Computed values

According to r2SCAN+U+rVV10, FeBr3 (#148) has a largest spin moment within a sphere of 4.00 μB. Measurements on it find an ordered moment of 4.9 μB (single crystal, for Fe, 4.8 K, single-crystal neutron diffraction).
According to DFT-r2SCAN, ScHfFe2 (#225) has a largest spin moment within a sphere of 2.01 μB.
At the r2SCAN+U level, SrBi3Fe3TiO12 (#146) shows a largest spin moment within a sphere of 3.95 μB.
According to DFT-r2SCAN, Mn2RuIr6 (#2) has a largest spin moment within a sphere of 3.42 μB.